Simulation summary

Compound & Space group & System & measured & Theory & Remark & Result \\
\hline
In2SMoO8 & No. 65 & - & - & HSE06 & - & effective mass of electrons 0.83 m_e \\
Au8WMo & No. 65 & - & - & vdW-DF-cx & - & DOS within ~0.2 eV of E_F 0.504 states/eV per atom \\
Sn2Ge2SeTe3 & No. 160 & - & - & rVV10 & - & directional harmonic mean hole mass ⟨1/m_h*⟩⁻¹ 0.245 m_e \\
KTaO3 & Pm-3m & - & band gap = 3.6 eV (powder, diffuse reflectance absorption spectroscopy) & HSEsol & - & theoretical E_g 3.5 eV \\
Bi2SrS6 & No. 162 & uniaxially strained by +2% along [1-100] & - & r2SCAN & - & min. optical phonon freq. at Γ (imag. as negative) 30.35 cm-1 \\
zirconium carbide (ZrC) & No. 191 & - & ZrC (Fm-3m): volume = 12.98 Å³/atom (298 K, diffraction) & r2SCAN & - & mean atomic volume 14 A^3/atom \\
Ba2IrPdO6 & Fm-3m & on the lattice of Ba2IrNiO6 & - & TM & - & DOS within ~0.2 eV of E_F 0.510 states/eV per atom; spin polarisation near the Fermi level -59.10 %; maximum site-projected spin moment 1.487 μ_B \\
Ta2WTi3 & Amm2 & - & - & r2SCAN & - & ρ_calc 11.11 g cm⁻³; average nearest-neighbor distance ⟨d_NN⟩ 2.743 angstrom; lattice parameter along the a axis 3.233 angstrom; lattice constant b 4.564 angstrom; length of lattice vector c 13.97 angstrom; mean Ti-site bond distance (CN = 8) 2.842 angstrom \\
MgBaAsBr & No. 129 & +2% (110) biaxial strain, out-of-plane dimension fixed & - & PBEsol & without LO-TO splitting & highest Γ-point phonon frequency 258 cm-1 \\
Al3AgNi2 & No. 65 & - & - & optB86b-vdW & - & mean atomic volume 13 A^3/atom \\
IrRuZrSc & No. 216 & - & - & sX-LDA & doubtful & ⟨v_F⟩ 5.138 10⁵ m/s \\
rhombohedral arsenic telluride & - & +1.6% (0001) biaxial strain, out-of-plane dimension fixed & unstrained As2Te3 (monoclinic, C2/m): band gap = 1.0 eV (0 K) & LDA & - & theoretical E_g 0.0 eV \\
Cd2Ge2P3As & C2 & - & - & WC & - & directional harmonic mean hole mass ⟨1/m_h*⟩⁻¹ 0.097 m_e \\
Au2Cu2InSn & I4mm & - & - & HISS & - & DOS within ~0.2 eV of E_F 0.226 states/eV per atom \\
NbFr2SeI5 & No. 107 & - & - & PBEsol & - & θ_D from the mean sound velocity 96.32 K \\
rhombohedral perovskite lanthanum gallate & - & uniaxially strained by -2% along [0001] & unstrained LaGaO3 (orthorhombic perovskite, Pnma): band gap = 4.4 eV & r2SCAN & - & theoretical E_g 4.4 eV \\